MgCdZnSe3 (Cm)
functional: SCAN+rVV10
calculated electronic band gap: 1.85 eV

SrCu2O2 (I4_1/amd), under uniaxial strain of +0.8% in the [110] direction
functional: DFT-PBEsol
calculated electronic band gap: 1.70 eV
lab value: unstrained SrCu2O2 (I41/amd): band gap 3.3 eV

CdSnSeO6 (P312)
functional: GW (G₀W₀@r²SCAN)
calculated electronic band gap: 3.23 eV

RbTlS (P3m1)
functional: DFT-PBEsol
calculated electronic band gap: 1.49 eV

Cs3PS3 (R3m), +1.5% uniaxial strain along [1-100]
functional: DD-RSH-CAM
calculated electronic band gap: 4.31 eV

AgPdSn (Amm2), at the lattice parameters of AgInSn
functional: HISS
calculated electronic band gap: 0.00 eV

Mg2TiPb (C2/m)
functional: HISS
calculated electronic band gap: 0.00 eV

ZnCd2Al2S6 (P1)
functional: DFT-HSE06
calculated electronic band gap: 3.28 eV

In4Al2NSb5 (Pm)
functional: r²SCAN+SOC
calculated electronic band gap: 0.00 eV

SrMg2N2 (P-3m1)
functional: DFT-HSE06
calculated electronic band gap: 2.88 eV

palmierite-type Ba3Nb2O8, (0001) in-plane biaxial strain of -1.6%
functional: HISS
calculated electronic band gap: 6.95 eV

cubic BAs (F-43m)
functional: DSH
calculated electronic band gap: 1.89 eV
lab value: band gap 1.82 eV (cubic (zinc blende), single crystal, 300 K, UV-visible absorption)

Mg2ZnN2 (I4/mmm)
functional: DFT-HSE06
calculated electronic band gap: 1.31 eV

HfZr4Se10 (P-3m1), +3% [11-20] uniaxial strain, lateral dimensions fixed
functional: PBE0-1/3
calculated electronic band gap: 2.15 eV

Ca2LaTaO6 (C2/m)
functional: DD-r²SCANH+SOC
calculated electronic band gap: 5.95 eV

CuSbTe (Pmn2_1), at the lattice parameters of NiSbTe
functional: DFT-HSE06
calculated electronic band gap: 0.00 eV